First-principles data

crystal & space group & case & method & remark & calculated E$_g$ [eV] & observed \\
\hline
chalcopyrite zinc tin nitride & - & - & DD-r²SCANH with spin-orbit coupling & - & 1.2 & - \\
tetradymite-type Bi$_2$Te$_2$Se & R-3m, No. 166 & - & hybrid DFT (HSE06) & - & 0.6 & band gap = 0.3 eV (kawazulite, rhombohedral tetradymite-type, single crystal, 295 K, infrared reflectance with Kramers-Kronig analysis) \\
ZnGa2SnP4 & I-42m & - & hybrid DFT (HSE06) & - & 2.1 & - \\
Pt4Zn11Al & I4/mmm & - & DFT (PBEsol) & - & 0.0 & - \\
CuZn$_9$S$_9$I & Pmc2$_1$, No. 26 & - & r²SCAN+rVV10 & - & 1.2 & - \\
Cd$_{15}$ZnSe$_{16}$S$_{16}$ & R3, No. 146 & - & G0W0 with spin-orbit coupling & - & 2.0 & - \\
MgGa2O4 & P4122 & - & hybrid DFT (HSE06) & - & 4.7 & - \\
Sc$_3$GaO$_6$ & R-3, No. 148 & - & hybrid DFT (HSE06) & - & 6.3 & - \\
Ca$_7$CuZn$_8$O$_{16}$ & P2$_1$, No. 4 & - & r²SCANh & - & 2.8 & - \\
Ti$_4$Co$_2$Au$_2$Zn & I4/mmm, No. 139 & - & DFT (r2SCAN) & - & 0.0 & - \\
MgZnSi$_2$N$_4$ & Pc, No. 7 & start: r²SCAN & GW (G0W0@r²SCAN) & - & 5.5 & - \\
Y4BiS2 & Cmcm & - & HSE06 with spin-orbit coupling & - & 0.0 & - \\
AgTaWS$_4$ & Cmcm, No. 63 & - & r²SCAN+rVV10 & - & 0.4 & - \\
Cs$_6$AlSb$_3$ & P6$_3$/mmc, No. 194 & - & r²SCANh & - & 0.2 & - \\
2H-NbS2 & P63/mmc & no spin & r²SCAN+rVV10 & - & 0.0 & NbS2 (2H, P63/mmc): band gap = 0 eV (a metal, no gap) \\
CuMgSi3N5 & Cc & - & DD-r²SCANH with spin-orbit coupling & - & 3.8 & - \\
Na$_2$Ba$_4$O$_5$ & P-3m1, No. 164 & - & hybrid DFT (HSE06) & - & 3.6 & - \\
zirconium tungstate (ZrW$_2$O$_8$) & P2$_1$3, No. 198 & - & hybrid DFT (HSE06) & - & 5.2 & optical gap = 4.0 eV (at an unstated temperature) \\
DyY$_3$S$_6$ & P2$_1$/m, No. 11 & - & hybrid DFT (HSE06) & 4f levels left out & 1.5 & - \\
GaTi$_2$VO$_8$ & Pc, No. 7 & - & hybrid DFT (HSE06) & - & 3.0 & - \\
Ti$_2$Si & P-62m, No. 189 & - & DFT (r2SCAN) & - & 0.0 & - \\
MgHf(BO3)2 & R-3 & - & r²SCANh & - & 6.5 & - \\
HgBe$_2$Te$_3$ & Imm2, No. 44 & - & hybrid DFT (HSE06) & - & 1.9 & - \\
CdAl2S4 & P-3m1 & - & hybrid DFT (HSE06) & - & 2.5 & CdAl2S4 (I-4): band gap = 3.82 eV (single crystal, 295 K, transmittance and reflectance) \\